DFT results

1. GeZn2O3 (C2): DFT (PBE) electron effective mass m* 0.81 m_e
2. rhombohedral Li2SnMoO6 (R3, No. 146): LDA (VWN) computed band-gap energy 2.08 eV
3. chalcopyrite AgInS2, +2% equibiaxial strain in (110): DFT (PBEsol) a-axis lattice constant 5.798 Å, lattice parameter c 11.55 Å, density ρ 4.909 g/cm³, average distance from each atom to its closest neighbor 2.496 Å, distance from sulfur to the closest atom in its first coordination shell 2.486 Å, first-shell S bond distance (max.) 2.529 Å [expt.: unstrained AgInS2 (chalcopyrite, I-42d): density = 5 g/cm³ (X-ray); unstrained AgInS2 (chalcopyrite, L.T., I-42d): a = 5.828, c = 11.19 Å (298 K)]
4. cubic PbTiO3: GW (G0W0@PBEsol) computed direct band gap 3.078 eV
5. GaAlAsSb (P3m1): DFT (PBEsol) bulk elastic modulus 61 GPa
6. trigonal In4TeSe2S (P3m1, No. 156): PBE+D3(BJ) (remark: doubtful; without LO-TO splitting) maximum zone-center phonon frequency (no LO-TO splitting) 246 cm-1
7. hexagonal RuMoCN (P-6m2, No. 187), at 6 gigapascals: r2SCAN meta-GGA density of states within about 0.2 eV of the Fermi energy 0.659 states/eV per atom
8. orthorhombic Ca3SiSe (Imma, No. 74), -2% equibiaxial strain in (001): DFT (PBEsol) computed band-gap energy 0.30 eV
9. ilmenite-type MnSnO3, at 12 gigapascals: r2SCAN meta-GGA largest single-site spin moment (m_max) 4.390 Bohr magnetons
10. WSSe (P-3m1): PET-OMAD-S+D3(BJ) (machine-learned potential) V/N 17.6 A^3/atom
11. NaAlSSe (R3m), on the lattice of AgAlSSe: PET-MAD-S 1.6 (machine-learned potential) (remark: without LO-TO splitting) maximum zone-center phonon frequency (no LO-TO splitting) 620 cm-1
12. Ni2VTeO6 (R3): r2SCAN meta-GGA magnetization M 0.11 μB/atom
13. orthorhombic ZrGeO4 (Cmmm, No. 65), at 1.5 gigapascals: rigid-ion Morse (force field) V/N 11.0 A^3/atom [expt.: ZrGeO4 (I41/a) at ambient pressure: volume = 10.41 Å³/atom (diffraction)]
14. hexagonal WPtS4 (P-6m2, No. 187), -1% equibiaxial strain in (0001): PBE+D3(BJ) V/N 17.8 A^3/atom
15. rhombohedral Ca2NBr (R-3m, No. 166), +2.25% equibiaxial strain in (0001): DFT-LDA V/N 19.9 A^3/atom
16. orthorhombic Hf2GeO6 (Immm, No. 71): SevenNet-0 (machine-learned potential) E_f -2.66 eV per atom
17. monoclinic TiCu3O4 (P2/m, No. 10), at 4.5 gigapascals: LAK magnetization M 0.12 μB/atom
18. tetragonal TiNbO4 (I-4m2, No. 119), under uniaxial strain of +3% in the [001] direction: MACE-MPA-0 (machine-learned potential) strain energy per atom 3.763 meV/atom, longitudinal stress in uniaxial tension (+) or compression (−) 3.133 GPa
19. tetragonal Sr2NbTiO6 (P4/mmm, No. 123), -1% equibiaxial strain in (001): PET-OMat-S (machine-learned potential) V/N 12.8 A^3/atom
20. HgBr2, atomically thin sheet: DFT-LDA electron effective mass m* 0.52 m_e
21. TiNbAl6 (C2/m): DFT (PBEsol) V/N 15.7 A^3/atom
22. rhombohedral NiCu4 (R-3m, No. 166), under uniaxial strain of +2.4% in the [0001] direction: MEAM (force field) V/N 11.8 A^3/atom
23. Sb2Te3, sheet, -0.8% uniaxial strain along a shortest lattice vector: DFT-LDA (remark: without LO-TO splitting) maximum zone-center phonon frequency (no LO-TO splitting) 185 cm-1
24. trigonal Ti2NbN3 (P-3m1, No. 164): PET-OMat-S (machine-learned potential) elastic constant C44 168.7 GPa, νH 0.292, vL (polycrystal) 8.382 km s⁻¹, transverse sound velocity vt of the polycrystalline aggregate 4.546 km s⁻¹, Debye temperature derived from elastic moduli 699.2 K
25. orthorhombic InGaPSb (Pmm2, No. 25), +1% equibiaxial strain in (001): DFT (PBEsol) a-axis lattice constant 4.228 Å, b lattice parameter 4.296 Å, lattice parameter c 5.970 Å, density ρ 5.165 g/cm³, average distance from each atom to its closest neighbor 2.529 Å, distance from phosphorus to the closest atom in its first coordination shell 2.456 Å
26. monoclinic Sn3GeSi2N8 (Pm, No. 6), +1.2% equibiaxial strain in (001): DFT (PBEsol) electron effective mass m* 0.23 m_e
27. tetragonal HfSnTe4 (I-4, No. 82), +1.2% equibiaxial strain in (001): optB88-vdW mh* (harmonic average over directions) 0.517 m_e
28. Mo2GaC MAX phase, under uniaxial strain of -1.6% in the [1-100] direction: DFT (PBEsol) V/N 12.9 A^3/atom
29. CrMnO4 (Cmmm): DFT (PBE) E_f -1.80 eV per atom
30. KNaSbNbO6 (F-43m): DFT (PBE) (remark: without LO-TO splitting) maximum zone-center phonon frequency (no LO-TO splitting) 850 cm-1
31. orthorhombic K2MnS2 (Ibam, No. 72), under uniaxial strain of -0.8% in the [100] direction: DFT (PBEsol) (remark: doubtful) electron effective mass m* 4.18 m_e
32. orthorhombic PbGe3 (Cmcm, No. 63): DFT (PBE) E_f 0.14 eV per atom